{"compound": "rutile-type iron difluoride", "method": "MS2", "spin moment of Fe [μB]": 3.34, "measured": "ordered moment 4 μB (for Fe, 23 K)"}
{"compound": "γ′-Fe4N", "space_group": "Pm-3m", "method": "r2SCAN+D4", "spin moment of Fe [μB]": 3.11, "measured": "ordered moment 2 μB (for Fe, face-centre site)"}
{"compound": "cementite (Fe3C)", "space_group": "Pnma", "method": "vdW-DF2", "spin moment of Fe [μB]": 1.92}
{"compound": "FeOCl", "space_group": "Pmmn", "method": "BEEF-vdW", "spin moment of Fe [μB]": 3.53}
{"compound": "cubic yttrium iron garnet", "space_group": "Ia-3d, cubic", "method": "r2SCANh", "spin moment of Fe [μB]": 3.97, "measured": "ordered moment 3.75 μB (garnet, for Fe, octahedral (a) site, polarized neutron diffraction)"}
{"compound": "siderite (FeCO3)", "space_group": "R-3c", "method": "r²SCAN", "spin moment of Fe [μB]": 3.43, "measured": "ordered moment 5 μB (calcite type, for Fe, neutron diffraction)"}
{"compound": "K2FeGe3Se8", "space_group": "P21", "method": "vdW-DF-cx", "spin moment of Fe [μB]": 3.07}
{"compound": "orthoferrite samarium ferrite", "method": "PBE0", "remark": "4f moments left out", "spin moment of Fe [μB]": 3.98, "measured": "ordered moment 3.692 μB (single crystal, for Fe, single-crystal neutron diffraction at 300 K)"}
{"compound": "filled skutterudite PrFe4P12", "method": "GGA-PBE", "remark": "4f moments left out", "spin moment of Fe [μB]": 0.00}
{"compound": "inverse Heusler Fe2CoSi", "space_group": "F-43m", "method": "vdW-DF3-opt2", "spin moment of Fe [μB]": 2.61, "spin moment of Co [μB]": 1.04}
{"compound": "beta-FeB", "space_group": "Pnma", "method": "RPBE", "spin moment of Fe [μB]": 1.26, "measured": "ordered moment 1.1 μB (for Fe, 4 K, magnetisation)"}
{"compound": "orthorhombic YFeO3", "space_group": "Pnma", "method": "r2SCAN+D3", "spin moment of Fe [μB]": 3.80}
{"compound": "monoclinic iron thiophosphate", "space_group": "C2/m, monoclinic", "method": "vdW-DF-cx", "spin moment of Fe [μB]": 0.00, "measured": "ordered moment 4.52 μB (monoclinic layered, single crystal, for Fe, 2 K, single-crystal neutron diffraction)"}
{"compound": "orthorhombic La4FeSb2S10", "space_group": "Pbcm, orthorhombic", "method": "r2SCAN0", "spin moment of Fe [μB]": 3.44}
{"compound": "naquite (iron monosilicide)", "method": "LDA", "spin moment of Fe [μB]": 0.00}
{"compound": "strontium hexaferrite (SrM)", "method": "LDA", "spin moment of Fe [μB]": 2.87, "spin moment of O [μB]": 0.08}
{"compound": "FeGe(OH)6", "space_group": "P1", "method": "revPBE", "spin moment of Fe [μB]": 3.45}
{"compound": "Fe2As", "space_group": "P4/nmm", "method": "LDA", "spin moment of Fe [μB]": 1.73, "measured": "ordered moment 1.28 μB (for Fe, neutron diffraction)"}
{"compound": "trigonal iron dibromide", "space_group": "P-3m1, trigonal", "method": "r2SCAN+rVV10", "spin moment of Fe [μB]": 3.54, "measured": "ordered moment 4.2 μB (for Fe, 4.2 K)"}
{"compound": "ilmenite iron titanium trioxide", "method": "optB86b-vdW", "spin moment of Fe [μB]": 3.35, "measured": "ordered moment 4 μB (for Fe, approximate, neutron diffraction)"}
{"compound": "orthorhombic Ba2BiFeS5", "space_group": "Pnma, orthorhombic", "method": "r2SCAN+D4", "spin moment of Fe [μB]": 3.47, "measured": "ordered moment 3.78 μB (for Fe, at a low temperature, by neutron diffraction, on a powder)"}
{"compound": "L12 Fe3Pt", "space_group": "Pm-3m", "method": "optB86b-vdW", "spin moment of Fe [μB]": 2.71, "spin moment of Pt [μB]": 0.40, "measured": "ordered moment 2.7 μB (for Fe), ordered moment 0.5 μB (Cu3Au type, for Pt, 4.2 K, atomically ordered)"}
{"compound": "calcite-type iron(III) borate", "method": "BEEF-vdW", "spin moment of Fe [μB]": 3.80, "measured": "ordered moment 4.7 μB (for Fe, 77 K)"}
{"compound": "filled skutterudite CaFe4Sb12", "method": "PBE+U", "spin moment of Fe [μB]": 2.45}